First-principles data

rhombohedral ordered CdS0.5Te0.5 in R3m, R3m ordering, 38% unlike pairs
functional: BEEF-vdW
average volume per atom: 31.7 Å³ per atom

tetragonal SrNiMnGe2 in I-4m2, -1.5% biaxial strain parallel to (110)
functional: MACE-MPA-0 (machine-learned potential)
average volume per atom: 18.4 Å³ per atom

CB4Cl6O in R3m, at 2 GPa
functional: HSE06+D3
average volume per atom: 19.4 Å³ per atom
measured: CB4Cl6O (R3m) at ambient pressure: volume 22.69 Å³/atom (292 K, diffraction)

rhombohedral Pt2AgIn4 in R-3m
functional: DFT-PBEsol
average volume per atom: 21.5 Å³ per atom